First-principles data

1. rhombohedral calcium aluminum oxide CaAl2O4 (R3m): r2SCAN volume 19.0 Å³ per atom; vs experiment: CaAl2O4 (P21/c): volume = 12.76 Å³/atom (diffraction)
2. CuCo2Te4 (Fd-3m): r2SCAN volume 21.9 Å³ per atom
3. orthorhombic titanium oxide TiO2 (Pbcn): HSE06 volume 10.2 Å³ per atom; vs experiment: TiO2 (P42/mnm): volume = 10.39 Å³/atom (300 K, diffraction)
4. trigonal Ta4C3S2 (P-3m1): r²SCAN+D4 volume 13.7 Å³ per atom
5. tetragonal Sc-Hf-Os compound ScHf7Os8 (I4/mmm): r2SCAN volume 17.0 Å³ per atom
6. BaOsIrB2 (I-4m2): r²SCANh volume 18.1 Å³ per atom
7. cubic Mn-Co-Ni compound MnCoNi6 (Fm-3m): r2SCAN volume 10.9 Å³ per atom
8. rhombohedral Ti2Nb3Co4CuGe5 (R3m): r2SCAN volume 15.2 Å³ per atom
9. Sr2CuO2F2 (I4/mmm): r²SCAN+U volume 14.4 Å³ per atom
10. trigonal aluminum vanadium oxide Al4V2O11 (P321): r²SCAN+D4 volume 10.9 Å³ per atom
11. tetragonal AgAuInAlTe4 (I-4): HSE06+D3 volume 30.4 Å³ per atom
12. monoclinic titanium vanadium silicide Ti3VSi4 (Pm): r2SCAN volume 14.3 Å³ per atom
13. rhombohedral CuSc2PS2 (R3m): r2SCAN volume 18.4 Å³ per atom
14. Ca2Ir2In (Immm): PBEsol volume 21.5 Å³ per atom
15. hexagonal lutetium selenide LuSe (P-6m2): PBEsol volume 21.9 Å³ per atom; vs experiment: LuSe (Fm-3m): volume = 21.67 Å³/atom (diffraction)
16. monoclinic strontium molybdenum oxide SrMo5O8 (P21/c): r2SCAN volume 11.7 Å³ per atom